PBE run on Ag6ZnTl (P4/mmm) finished: volume = 18.5 Å³/atom
PBE run on tetragonal YInGaN3 (I4mm, no. 107) finished: volume = 12.8 Å³/atom
PBEsol+D3(BJ) run on monoclinic cesium tetrachloromercurate (P21, no. 4) (remark: doubtful: it relaxed to a cell whose proportions differ from the given one's by over 8%) finished: volume = 31.4 Å³/atom; vs measured: Cs2HgCl4 (Pnma): volume = 35.38 Å³/atom (diffraction)
PBEsol run on tetragonal ZrTiN2 (P4/mmm, no. 123), -1% biaxial strain in the (110) plane finished: volume = 10.5 Å³/atom